DFT results

- orthorhombic ZrPtGa2 (Pnma), neutral Ga vacancy defect (next to 3 Ga, 2 Pt and 4 Zr), 32-atom supercell, referenced to the pure elements: HSE06 (remark: doubtful: it includes the strain energy of another functional's geometry) defect formation energy 2.47 eV
- Sc6RuGe2 (P-62m), (10-10) surface, 18.7 Å film: PBEsol average DOS within approximately ±0.2 eV of the Fermi level 0.891 states/eV per atom
- davemaoite (monocalcium silicate) (Pm-3m): rigid-ion Morse (force field) compression modulus 235 GPa [experiment: bulk modulus 246 GPa (perovskite, from high-pressure compression data, K0' = 4, not quenchable)]
- BaZn2Sb2 (P-3m1), (11-20) surface, 9.1 Å film: HSE06 E_vac − E_VBM 3.82 eV
- TaN (P-62m), Ag substituting for Ta (3-fold site), 5.56% Ag: r2SCAN average DOS within approximately ±0.4 eV of the Fermi level 0.194 states/eV per atom
- yttrium hypocarbide electride (R-3m), (11-20) slab, thickness t = 8.9 Å: r2SCAN average DOS within approximately ±0.2 eV of the Fermi level 0.959 states/eV per atom
- orthorhombic Sc8TaSbS4 (Amm2): OFR2 (remark: doubtful: the cell and its end members may not have kept one structure) excess enthalpy over a mechanical mixture of Cmcm Sc4SbS2 and Cmcm Sc4TaS2 -12.19 meV atom⁻¹
- trigonal TiSi3C4 (P3m1): PBEsol compression modulus 206 GPa
- orthorhombic tellurium(IV) oxide (Ima2), (010) slab, thickness t = 13.1 Å: HISS computed direct gap E_g,dir 4.401 eV [experiment: bulk TeO2 (alpha-TeO2 (paratellurite), P41212): smallest direct gap 3.79 eV (powder, diffuse reflectance spectroscopy)]
- cubic Ti4SnTe8 (F-43m), (001) slab, thickness t = 16.9 Å: SevenNet-l3i5 (machine-learned potential) surface energy 0.11 J/m²
- monoclinic TiWNi2Si2 (P2_1/m), (010) slab, thickness t = 9.0 Å: optB86b-vdW average DOS within approximately ±0.2 eV of the Fermi level 0.729 states/eV per atom
- tetragonal strontium selenate (I4_1/a), (001) slab, thickness t = 12.1 Å: rSCAN E_vac − E_VBM 7.61 eV
- trigonal Pb2Hg2SeS3 (P3m1): PBEsol ΔE_f -0.32 eV atom⁻¹
- rhombohedral Tl2Cr2PbO8 (R-3m), neutral O vacancy defect (site 1 of 2), simulation box of 26 atoms: SCAN+rVV10 total magnetic moment per cell 2 Bohr magnetons, largest local magnetic moment (spin contribution) 1.993 Bohr magnetons
- monoclinic Al5NAs4 (Cm), neutral Al vacancy defect (site 5 of 5), 50-atom supercell, referenced to the pure elements: LDA (remark: doubtful: it includes the strain energy of another functional's geometry) defect formation energy 2.72 eV
- hexagonal PtAu (P6_3/mmc): r2SCAN+SOC volume per atom 16.3 Å^3/atom
- triclinic Ti5Ni4P4 (P-1): PBEsol (remark: doubtful: it relaxed to a cell whose proportions differ from the given one's by over 8%) average DOS within approximately ±0.4 eV of the Fermi level 0.685 states/eV per atom
- hexagonal Mg3Rh2NiIn3 (P-62m), (10-10) slab, thickness t = 19.6 Å: GAM (remark: doubtful: it includes the strain energy of another functional's geometry) surface energy 1.29 J/m²
- orthorhombic SrN6 (Fddd): HSE06 computed max. energy gap near E_F 5.003 eV, computed highest occupied to lowest unoccupied eigenvalue gap 5.003 eV
- rhombohedral KRhTe2 (R3m), (11-20) slab, thickness t = 8.2 Å: PBEsol average nearest-neighbor distance 2.787 Å, vertical distance between the film's topmost and bottommost nuclei 6.931 Å, shortest interatomic distance 2.530 Å
- Sc4Ge2O (I4/mmm): r2SCAN+rVV10 volume per atom 17.9 Å^3/atom
- Sr2CaAg2 (P4/mbm), neutral Ca vacancy, 30-atom cell: PBEsol average DOS within approximately ±0.4 eV of the Fermi level 0.653 states/eV per atom
- hexagonal MnAu2Al (P6_3/mmc), neutral O interstitial, simulation box of 32 atoms: PBEsol (remark: doubtful) total magnetic moment per cell 33.09 Bohr magnetons
- NiAs-type SnCu, Ga-for-Cu substitution, sublattice concentration 1/16: r2SCAN energy of substitution 0.30 eV
- HfTiCr6C4N4 (P-1): SevenNet-l3i5 (machine-learned potential) Debye temperature from elastic wave velocities 494.7 K
- monoclinic LaAuO3 (P2_1/m), (100) slab, thickness t = 7.6 Å: HSEsol computed direct gap E_g,dir 3.293 eV
- rhombohedral Ir3Cu2 (R-3m): PBEsol compression modulus 287 GPa
- monoclinic Mg3ScAlSiO8 (Cm): r2SCAN effective mass of electrons 0.46 m_e
- TlCdSb, (010) surface slab, thickness ~10 Å, Hg replacing the outermost Tl atoms: vdW-DF-C09 vacuum work function 4.32 eV
- cubic MgZrPdAg (F-43m), neutral Mg-on-Zr antisite defect, simulation box of 32 atoms: HSE06 average DOS within approximately ±0.4 eV of the Fermi level 0.522 states/eV per atom
- rhombohedral Y8GaSb3Te4 (R-3m), neutral B interstitial, 32-atom supercell, referenced to the pure elements: PBEsol defect formation energy 1.89 eV
- monoclinic CuHg2AlTe3Se (Pc): LDA (remark: doubtful: it includes the strain energy of another functional's geometry) excess enthalpy over a mechanical mixture of Pmn21 CuHg2AlTe4 and Pmn21 CuHg2AlSe4 11.92 meV atom⁻¹